Computed values

- PtZrGe(110) surface in F-43m, 10.8 Å film: HSE06 computed energy gap 0.44 eV
- ordered In₀.₄Al₀.₆As(100) surface in Imm2, 4.1 Å film: PBE0@PBE computed energy gap 3.08 eV
- Ta2NbCN2 in Amm2: PBE DOS within ~0.2 eV of E_F 0.238 states/eV per atom
- AlIn₆P₃Sb₄ in Cm: PBEsol unit-cell edge length a 7.577 Å, cell length b 4.373 Å, c lattice constant 25.24 Å
- SnGeS2Se2 in Pm, sheet, 2 layers: rev-vdW-DF2 (remark: doubtful) conduction band minimum below the vacuum level 5.68 eV
- ZnNaH₃ in Pm-3m, Na-site Mg, 1 in 8: PBEsol ΔE_sub 0.54 eV
- YSeH in P-6m2: LAK computed max. energy gap near E_F 2.309 eV, computed HOMO-LUMO gap 2.309 eV
- TiSe in P6₃/mmc, neutral vacancy on the Se sublattice, 36-atom cell: PBEsol DOS within ~0.4 eV of E_F 0.734 states/eV per atom
- Sb₂Te₃ in R-3m, freestanding sheet, 2 layers: LDA computed minimum direct band gap 0.397 eV
- FeSi(10-10) surface in P6₃/mmc, 7.2 Å film: PBE (remark: doubtful) magnetization M 0.49 μB/atom
- Si2CGe in P63mc, B substituting for C, 1 in 8: PBEsol (remark: doubtful: it includes the strain energy of another functional's geometry) ΔE_sub -1.24 eV
- Na3SbSe3S in R3m: PBE electron effective mass m* 0.63 m_e
- 3R-NbS2 in R3m, sheet, 4 layers: PBE+D3(BJ) cleavage energy E_cl 0.59 J/m^2
- B27 TiSi(100) surface, 6.5 Å film: LDA (remark: doubtful: it includes the strain energy of another functional's geometry) surface formation energy 2.77 J/m^2
- Fe in Fm-3m, neutral interstitial Fe, 27-atom cell: PBEsol (remark: doubtful) largest atomic shift in the host crystal 0.924 Å
- Co₂CaP₂(100) surface in I4/mmm, 7.7 Å film: PBE mean nearest-neighbor separation 2.293 Å, vertical distance between the film's topmost and bottommost nuclei 6.360 Å, shortest interatomic distance d_min 2.122 Å
- GaInAsSb in Pmm2, under -2.4% of biaxial strain in the (100) plane ({100} on the underlying tetragonal axes): PBEsol unit-cell edge length a 4.223 Å, cell length b 4.367 Å, c lattice constant 5.977 Å
- Al₄CuRh(100) surface in I422, 12.1 Å film: PBE computed energy gap 0.00 eV
- ordered Ge₀.₇₅Si₀.₂₅O₂ in C2, Ge-site In (site 2 of 2), 1 in 6: r2SCAN ΔE_sub 3.50 eV
- TiSnS4 in P3m1, neutral Ti vacancy, 24-atom cell: PBE+D3(BJ) (remark: doubtful: the moment doesn't fit the electron count, so bands are partly filled on this k-mesh) total magnetic moment per cell 1.028 μB, largest single-site spin moment (m_max) 0.126 μB
- ordered Sn₀.₅Si₂.₅N₄ in Pm: AM05 (remark: doubtful: it includes the strain energy of another functional's geometry) formation enthalpy -0.82 eV atom⁻¹
- WGe₂(110) surface in I4/mmm, 7.0 Å film: PBE computed energy gap 0.00 eV
- AlGa3O6 in R3: vdW-DF2 computed energy gap 3.35 eV [experimental value: Al0.5Ga1.5O3 (alloy, monoclinic beta, C2/m): band gap 5.15 eV (film, XPS energy loss onset)]
- TiBi₂MgS₆ in R3, Bi-site Cd (site 2 of 2), 1 in 6: PBEsol ΔE_sub 0.51 eV
- ordered In₀.₅Al₀.₅P, (11-20)-cut slab, about 8 Å thick ({110} on the underlying cubic axes), with Sb for the outermost P: WC E_vac − E_VBM 5.12 eV
- SnZnCTe in R3m, neutral antisite Sn on the Zn sublattice, 28-atom cell, from the pure elements: PBEsol formation enthalpy 1.93 eV
- monoclinic SnCu₂S₃(010) surface, 5.7 Å film: PBE+U (remark: doubtful: it includes the strain energy of another functional's geometry) surface formation energy 0.42 J/m^2
- Pb₂Al₂La(10-11) surface in P-3m1, 10.9 Å film: LDA DOS within ~0.2 eV of E_F 0.496 states/eV per atom
- WNbSSe₃ in P3m1, neutral antisite Nb on the W sublattice, 24-atom cell: rev-vdW-DF2 (remark: doubtful) DOS within ~0.4 eV of E_F 0.542 states/eV per atom
- gray antimony (Sb), (11-20) face, 10.9 Å film: optB88-vdW computed energy gap 0.00 eV [experimental value: bulk Sb (amorphous): band gap 0.1 eV]
- GaInSeTe in P3m1: PBE+D3 (remark: doubtful: the gap is so narrow that the bands may be inverted) harmonic mean of the directional hole effective masses 0.089 m_e
- Sc₂AgNaTe₂Se₂ in P4/mmm: r2SCAN formation enthalpy -1.17 eV atom⁻¹